Computed values

Compound & Space group & System & Functional & Cell volume per atom [Å3/atom] & lab value \\
\hline
GdO (gadolinium monoxide) & F-43m & - & DFT (r2SCAN) & 19.2 & - \\
Ga2SiO3 & P-31m & - & DFT (r2SCAN) & 12.5 & - \\
BiMnRhSe$_{4}$ & P2$_{1}$/m & - & r²SCAN+rVV10 & 24.2 & - \\
Mn$_{3}$CoSb$_{5}$ & C222$_{1}$ & - & r²SCAN+rVV10 & 20.8 & - \\
Y3BiO6 & Ia-3 & - & r²SCAN+rVV10 & 15.3 & - \\
LiFeMoO4Cl & P21/m & - & hybrid DFT (HSE06) & 15.4 & volume 15.05 Å³/atom (diffraction) \\
FeF$_{3}$ (iron trifluoride) & P6$_{3}$/mmc & - & r²SCAN+U & 14.4 & FeF3 (R-3c): volume 12.98 Å³/atom (diffraction) \\
NiCr$_{3}$O$_{6}$ & P2$_{1}$ & - & r²SCAN+U & 10.1 & - \\
MnFeO$_{2}$(OH) & Pmmn & - & r²SCAN+U+rVV10 & 10.9 & - \\
Y2ZnNiSe5 & Cm & no spin & r²SCAN+rVV10 & 24.6 & - \\
MoS$_{4}$ (molybdenum tetrasulfide) & Pm & - & r²SCAN+rVV10 & 23.5 & - \\
Cr$_{5}$Sn & P-3m1 & - & DFT (PBEsol) & 12.9 & - \\